Computed values

TiN (I4/mmm), neutral Ti monovacancy, biaxial ε$_{∥}$ = +3.6% on (001), 32 atoms/cell
functional: PBE+D2
electronic density of states near the Fermi level (within about 0.4 eV): 0.451 states/eV per atom

double perovskite NbYBa$_{2}$O$_{6}$(110) surface, 6.0 Å thick
functional: DFT-PBEsol
electron affinity (EA): 2.7 eV

Fe$_{2}$SrAs$_{2}$(101) surface (I4/mmm), 7.5 Å thick
functional: DFT-PBE
remark: doubtful
electronic density of states near the Fermi level (within about 0.2 eV): 0.901 states/eV per atom

FeBi$_{2}$ScO$_{6}$ (R3)
functional: DFT-PBEsol
remark: not the ground state
compression modulus: 110 GPa

6H-ZnS, Ga substituting for Zn (site 1 of 3), x_Ga = 5.56%
functional: DFT-PBE
remark: doubtful: the moment doesn't fit the electron count, so bands are partly filled on this k-mesh
computed width of the largest electronic gap close to E$_{F}$: 1.771 eV
computed E$_{LUMO}$ − E$_{HOMO}$: 0.000 eV
experimental value: undoped ZnS (6H, P63mc): band gap = 3.84 eV

ordered PbS$_{0.8}$Se$_{0.2}$ (Immm), P substituting for S (site 2 of 2), x_P = 25%
functional: DFT-PBEsol
computed E$_{LUMO}$ − E$_{HOMO}$: 0.000 eV

ZnTe
functional: DFT-PBEsol
remark: doubtful
orientationally averaged electronic relative permittivity ε$_{r}$,∞: 9.136
long-wavelength refractive index n$_{∞}$ averaged over polarisation directions: 3.023
experimental value: electronic permittivity = 7.28, refractive index = 3.06 (cubic, point group -43m, single crystal, at 589 nm)

GaAlCdSe$_{4}$ (C2)
functional: DFT (LDA)
remark: doubtful: it includes the strain energy of another functional's geometry
ΔE$_{mix}$ vs. I$\bar{4}$ CdGa$_{2}$Se$_{4}$ and I$\bar{4}$ CdAl$_{2}$Se$_{4}$: 1.510 meV per atom

AsSbSe2Te (R3m), sheet, 2 layers
functional: PBE+D3
remark: doubtful
ionization potential: 5.2 eV

In$_{2}$CS(11$\bar{2}$0) surface (P3m1), 7.6 Å thick
functional: rSCAN
computed band gap E$_{g}$: 0.7 eV

HgCd$_{2}$STe$_{2}$(010) surface (Imm2), 8.9 Å thick
functional: DFT-PBEsol
electron affinity (EA): 4.5 eV

ordered Bi$_{2}$S$_{1.5}$Te$_{1.5}$ (Cm), ultrathin sheet, layer number N = 1
functional: DFT (LDA)
energy of cleavage: 0.3 J m⁻²

SnSSe (P2$_{1}$/m), ultrathin sheet, thickness of 2 layers
functional: DFT-HSE06
electron affinity (EA): 5.1 eV

ordered Sn$_{0.5}$Ge$_{0.5}$(11$\bar{2}$0) surface (P3m1), d$_{slab}$ = 4.3 Å, hydrogen termination
functional: DFT-PBEsol
slab thickness between the outermost non-H nuclei: 2.375 Å
smallest separation between two non-hydrogen atoms: 2.440 Å

Sn2GeSiO8 (C2), neutral O vacancy (next to 1 Ge), 24-atom cell
functional: DFT-r2SCAN
max. displacement of host atoms: 0.274 Å

Sn$_{2}$Zn$_{3}$Pt$_{3}$ (Pmm2), Al substituting for Zn (site 1 of 2), x_Al = 8.33%
functional: DFT-PBEsol
electronic density of states near the Fermi level (within about 0.4 eV): 0.300 states/eV per atom